Simulation summary

With DFT-r2SCAN, we obtain for TaLa₃SeS₆ in P6₃, hexagonal a bulk elastic modulus of 56 GPa.
With DFT-r2SCAN, we obtain for He at an interstitial site (Heᵢ) in Al₂Ni₁₀Y₅ in Imm2, orthorhombic (remark: in a cell of 17 atoms) a He binding energy (one added atom) of -0.99 eV and a relaxation volume of one He interstitial of 2.8 Å³.
With DFT-r2SCAN, we obtain for Pb₂PtPd₄Hf in I4/mmm, tetragonal a mean atomic volume of 20.3 Å³/atom.
With r2SCAN+U, we obtain for CaTi2O4 in Cmcm a mean atomic volume of 11.1 Å³/atom. Experimentally, it has a volume of 10.87 Å³/atom (diffraction).